## Cu1 Ga1 S1 Se1 [I2₁2₁2₁]
r²SCAN results
a-axis lattice thermal conductivity at 300 K (r2SCAN, phonon BTE): 6.92 W m⁻¹ K⁻¹
r2SCAN lattice thermal conductivity κ_L in the b direction at 300 K from the phonon Boltzmann equation: 7.27 W m⁻¹ K⁻¹
lattice thermal conductivity along [001] at 300 K obtained by solving the BTE with r2SCAN force constants: 7.16 W m⁻¹ K⁻¹
MFP below which phonons contribute 50% of κ_lat at 300 K (r²SCAN, BTE): 175.0 nm
isotopically pure average lattice thermal conductivity at 300 K (r2SCAN, BTE): 7.17 W m⁻¹ K⁻¹
τ_4ph⁻¹/τ_tot⁻¹ for heat-carrying modes (r2SCAN-BTE, T = 300 K): 12.7 %

## lithium borocarbide [P6₃/mmc]
r²SCAN results
a-axis lattice thermal conductivity at 300 K (r2SCAN, phonon BTE): 129.39 W m⁻¹ K⁻¹
r2SCAN lattice thermal conductivity κ_L in the b direction at 300 K from the phonon Boltzmann equation: 129.39 W m⁻¹ K⁻¹
lattice thermal conductivity along [001] at 300 K obtained by solving the BTE with r2SCAN force constants: 27.11 W m⁻¹ K⁻¹
MFP below which phonons contribute 50% of κ_lat at 300 K (r²SCAN, BTE): 40.9 nm
isotopically pure average lattice thermal conductivity at 300 K (r2SCAN, BTE): 108.19 W m⁻¹ K⁻¹
τ_4ph⁻¹/τ_tot⁻¹ for heat-carrying modes (r2SCAN-BTE, T = 300 K): 11.0 %

## Be1 Cd1 Ge2 P4 [I4̄]
r2SCAN+rVV10 results
a-axis lattice thermal conductivity at 300 K (r2SCAN, phonon BTE): 21.68 W m⁻¹ K⁻¹
r2SCAN lattice thermal conductivity κ_L in the b direction at 300 K from the phonon Boltzmann equation: 21.68 W m⁻¹ K⁻¹
lattice thermal conductivity along [001] at 300 K obtained by solving the BTE with r2SCAN force constants: 17.73 W m⁻¹ K⁻¹
MFP below which phonons contribute 50% of κ_lat at 300 K (r²SCAN, BTE): 414.7 nm
isotopically pure average lattice thermal conductivity at 300 K (r2SCAN, BTE): 22.08 W m⁻¹ K⁻¹
τ_4ph⁻¹/τ_tot⁻¹ for heat-carrying modes (r2SCAN-BTE, T = 300 K): 6.8 %

## Pb1 S2 Sn1 [Pmc2₁]
r2SCAN+rVV10 results
a-axis lattice thermal conductivity at 300 K (r2SCAN, phonon BTE): 2.28 W m⁻¹ K⁻¹
r2SCAN lattice thermal conductivity κ_L in the b direction at 300 K from the phonon Boltzmann equation: 1.49 W m⁻¹ K⁻¹
lattice thermal conductivity along [001] at 300 K obtained by solving the BTE with r2SCAN force constants: 1.03 W m⁻¹ K⁻¹
MFP below which phonons contribute 50% of κ_lat at 300 K (r²SCAN, BTE): 10.3 nm
isotopically pure average lattice thermal conductivity at 300 K (r2SCAN, BTE): 1.61 W m⁻¹ K⁻¹
τ_4ph⁻¹/τ_tot⁻¹ for heat-carrying modes (r2SCAN-BTE, T = 300 K): 9.7 %
experiment: Pb1 S2 Sn1 (alloy, Pnma): thermal conductivity = 0.4 W/(m K) (95% dense, 295 K, laser flash); Pb1 S2 Sn1 (alloy, Pnma): thermal conductivity = 1.16 W/(m K) (in the basal plane, 295 K)

## calcite-type aluminum orthoborate [R3̄c]
r²SCAN results
a-axis lattice thermal conductivity at 300 K (r2SCAN, phonon BTE): 45.19 W m⁻¹ K⁻¹
r2SCAN lattice thermal conductivity κ_L in the b direction at 300 K from the phonon Boltzmann equation: 45.19 W m⁻¹ K⁻¹
lattice thermal conductivity along [001] at 300 K obtained by solving the BTE with r2SCAN force constants: 42.54 W m⁻¹ K⁻¹
MFP below which phonons contribute 50% of κ_lat at 300 K (r²SCAN, BTE): 36.6 nm
isotopically pure average lattice thermal conductivity at 300 K (r2SCAN, BTE): 44.94 W m⁻¹ K⁻¹
τ_4ph⁻¹/τ_tot⁻¹ for heat-carrying modes (r2SCAN-BTE, T = 300 K): 3.3 %

## InSiO3 [P-31m]
r²SCAN results
a-axis lattice thermal conductivity at 300 K (r2SCAN, phonon BTE): 28.91 W m⁻¹ K⁻¹
r2SCAN lattice thermal conductivity κ_L in the b direction at 300 K from the phonon Boltzmann equation: 28.91 W m⁻¹ K⁻¹
lattice thermal conductivity along [001] at 300 K obtained by solving the BTE with r2SCAN force constants: 19.07 W m⁻¹ K⁻¹
MFP below which phonons contribute 50% of κ_lat at 300 K (r²SCAN, BTE): 302.1 nm
isotopically pure average lattice thermal conductivity at 300 K (r2SCAN, BTE): 25.68 W m⁻¹ K⁻¹
τ_4ph⁻¹/τ_tot⁻¹ for heat-carrying modes (r2SCAN-BTE, T = 300 K): 3.0 %

## Lu4Zr3O12 [P-1]
r²SCAN results
a-axis lattice thermal conductivity at 300 K (r2SCAN, phonon BTE): 4.68 W m⁻¹ K⁻¹
r2SCAN lattice thermal conductivity κ_L in the b direction at 300 K from the phonon Boltzmann equation: 5.43 W m⁻¹ K⁻¹
lattice thermal conductivity along [001] at 300 K obtained by solving the BTE with r2SCAN force constants: 4.35 W m⁻¹ K⁻¹
MFP below which phonons contribute 50% of κ_lat at 300 K (r²SCAN, BTE): 53.6 nm
isotopically pure average lattice thermal conductivity at 300 K (r2SCAN, BTE): 4.92 W m⁻¹ K⁻¹
τ_4ph⁻¹/τ_tot⁻¹ for heat-carrying modes (r2SCAN-BTE, T = 300 K): 7.7 %

## hexaindium heptasulfide [P2₁/m]
r²SCAN results
a-axis lattice thermal conductivity at 300 K (r2SCAN, phonon BTE): 0.56 W m⁻¹ K⁻¹
r2SCAN lattice thermal conductivity κ_L in the b direction at 300 K from the phonon Boltzmann equation: 1.03 W m⁻¹ K⁻¹
lattice thermal conductivity along [001] at 300 K obtained by solving the BTE with r2SCAN force constants: 0.44 W m⁻¹ K⁻¹
MFP below which phonons contribute 50% of κ_lat at 300 K (r²SCAN, BTE): 2.9 nm
isotopically pure average lattice thermal conductivity at 300 K (r2SCAN, BTE): 0.68 W m⁻¹ K⁻¹
τ_4ph⁻¹/τ_tot⁻¹ for heat-carrying modes (r2SCAN-BTE, T = 300 K): 17.0 %